First-principles data

When orthorhombic gadolinium gallium oxide Gd₃GaO₆ (Cmc2₁) is calculated with r2SCAN meta-GGA, the rigidity modulus is 62 GPa and the modulus of elasticity in tension is 163 GPa. We ran r2SCAN meta-GGA on tetragonal silver gallium tin phosphide AgGaSn₂P₄ (I4̄) and found that its magnetization M is 0.00 Bohr magnetons per atom. When tetragonal tantalum boride Ta₂B (I4/m) (spin-orbit: if heavy) is calculated with Ziman's formula (on r2SCAN's electron-phonon coupling, with PBEsol's spin-orbit correction), the r2SCAN phonon-limited temperature coefficient of resistivity α at 300 K with any correction for spin-orbit coupling is 0.384 % per K. We ran r2SCAN meta-GGA on tetragonal barium strontium bismuth fluoride BaSr₂BiF₄ (P4mm) and found that its magnetization M is 0.00 Bohr magnetons per atom. When the (111) surface of CuAg2Ge2Si3P6 (I-42m) is calculated with r2SCAN meta-GGA (remark: may be polar), the surface formation energy is 1.06 J/m^2. We ran r2SCAN meta-GGA on tetragonal AgGaSi₂P₄ (I4̄) and found that its magnetization M is 0.00 Bohr magnetons per atom. When NbVO5 (C2) is calculated with r2SCAN+U, the density is 4.74 g cm⁻³ and the signed distance to the hull of all other phases (positive above) is 79 meV/atom. When monoclinic Rb₂NaSbSeS₃ (Cm) is calculated with r2SCAN+rVV10, the max. k_t² is 14.9 %, the maximum longitudinal piezoelectric coefficient d33 is 46.4 pC/N, the largest e33 over all crystal orientations is 0.53 C/m², the highest e31,f of a substrate-clamped film is 0.65 C/m², the piezoelectric voltage coefficient g33 along the direction of its maximum is 491.4 mV m/N and the (e31,f²/ε)_max is 5.7 GPa. In the lab, LiH (Fm-3m) shows a refractive index of 1.9847 (at 589.2 nm, 298 K, prism refraction). When hexagonal lithium hydride LiH (P6₃/mmc) is calculated with r2SCAN, of the electrons alone, at long wavelengths, the optical birefringence is 0.131 and the refractive index is 1.804. When orthorhombic lanthanum rhodium oxide LaRh₃O₆ (Cmmm) is calculated with r2SCAN meta-GGA, the cutoff MFP giving half of the total lattice thermal conductivity at 300 K by the BTE with the r2SCAN meta-GGA is 119.9 nm and the Γ_4ph/Γ_total of heat-carrying phonons at 300 K (r2SCAN, BTE) is 12.0 %. When MoBS3 (P-3m1) is calculated with r2SCAN+rVV10, the incompressibility is 58 GPa. When La3Al12Sb14 (P-3m1) (no spin) is calculated with r2SCAN meta-GGA, the V/N is 30.2 Å³ per atom. When monoclinic LiAl₄O₅(OH)₃ (P2₁/m) is calculated with r2SCAN meta-GGA, the E_form is -2.59 eV/atom. When rhombohedral magnesium hafnium nitride Mg₃Hf₅N₈ (R3̄m) is calculated with r2SCAN meta-GGA, the smallest eigenvalue of the plasma frequency tensor is 4.71 eV, the second-largest principal plasma energy ħω_p as a fraction of the largest is 1, the total solar absorptance of a smooth, flat surface is 52 %, the visible light transmittance of a film 10 nm thick is 93 %, the plasmonic quality factor −ε1/ε2 at 633 nm is 0.00 and the R(633 nm) is 13 %. We ran r2SCAN+rVV10 on triclinic Na₂B₁₄P₂O₅N₁₄H₂ (P1̄) and found that its V/N is 10.4 Å³ per atom. We ran r2SCAN with the gap of HSE06, with independent particles on monoclinic Ba₂SrCa₂Ge₂N₆ (C2/c) (gap: HSE06, wavelength: 193, period: 100, width: 30, height: 150) and found that its index of refraction of the film at 193 nm is 2.31 and its k (film, λ = 193 nm) is 1.19. Measurements on V2O5 (Pmmn) find a volume of 12.80 Å³/atom (292 K, diffraction). When tetragonal vanadium oxide V₂O₅ (P4/n) is calculated with r2SCAN meta-GGA, the V/N is 12.6 Å³ per atom. When TlSnF6 (R-3) is calculated with r2SCAN meta-GGA, the root mean square Fermi velocity is 1.19 10⁵ m/s, the Drude plasma frequency for E ∥ a is 0.31 eV, the ωp,b is 0.31 eV and the c-axis plasma frequency is 0.37 eV. When tetragonal Ge₄SiO₄Se₆ (I4̄) is calculated with Meep, on r2SCAN with the gap of HSE06, the WGP extinction ratio at 193 nm is 33.1 dB and the wire-grid polarizer transmittance at 193 nm is 29 %. When trigonal gallium hafnium nitride GaHfN₂ (P3m1) is calculated with r2SCAN+rVV10, the rigidity modulus is 68 GPa and the modulus of elasticity in tension is 183 GPa. We ran r2SCAN meta-GGA on orthorhombic hafnium rhenium boride HfReB₄ (Pbam) and found that its density is 11.78 g cm⁻³, its signed distance to the hull of all other phases (positive above) is 209 meV/atom, its crystal binding energy relative to isolated atoms is 6.97 eV/atom and its electronic DOS g(EF) is 0.14 per eV per atom. We ran r2SCAN+U on orthorhombic manganese platinum oxide Mn₂PtO₆ (Pnnm) and found that its incompressibility is 233 GPa. As measured, Bi2O3 (P-421c) has a volume of 16.91 Å³/atom (diffraction). We ran r2SCAN meta-GGA on cubic bismuth oxide Bi₂O₃ (Pa3̄) and found that its V/N is 18.2 Å³ per atom. When ScSe2 (C2/m) is calculated with r2SCAN meta-GGA, the V/N is 24.4 Å³ per atom. Experimentally, ZnO (phase not stated) has a band gap of 3.44 eV (1.6 K). When hexagonal zinc oxide ZnO (P6₃mc) is calculated with DD-RSH-CAM with spin-orbit coupling, the calculated VBM–CBM gap is 3.81 eV. We ran r2SCAN meta-GGA on monoclinic YScO₂(O₂) (Cm) and found that its density is 4.67 g cm⁻³, its signed distance to the hull of all other phases (positive above) is 77 meV/atom and its crystal binding energy relative to isolated atoms is 6.39 eV/atom. When Zn2Sc2O5 (R3m) is calculated with DD-r2SCANH with spin-orbit coupling, the Eg^dir − Eg (DD-r2SCANH) is 0.00 eV. We ran r2SCAN+rVV10 on tetragonal rubidium indium telluride RbInTe₂ (I4/mcm) and found that its V/N is 35.9 Å³ per atom. We ran r2SCAN+rVV10 on orthorhombic BaCdSiS₄ (Ama2) and found that its density is 3.74 g cm⁻³, its signed distance to the hull of all other phases (positive above) is 6 meV/atom and its crystal binding energy relative to isolated atoms is 4.32 eV/atom. When tetragonal tantalum ruthenium copper germanide Ta₂Ru₄CuGe (P4/mmm) is calculated with r2SCAN meta-GGA, the density is 13.05 g cm⁻³, the signed distance to the hull of all other phases (positive above) is -12 meV/atom, the crystal binding energy relative to isolated atoms is 6.49 eV/atom and the electronic DOS g(EF) is 0.53 per eV per atom. We ran r2SCAN+rVV10 on orthorhombic terbium hafnium sulfide Tb₃HfS₆ (Pnnm) and found that its incompressibility is 94 GPa. We ran r2SCAN with the coupling to phonons on orthorhombic Nb₂BC (Cmcm) (spin-orbit: if heavy) and found that its Sommerfeld constant from r2SCAN with any spin-orbit coupling correction included is 4.89 mJ/(mol K²).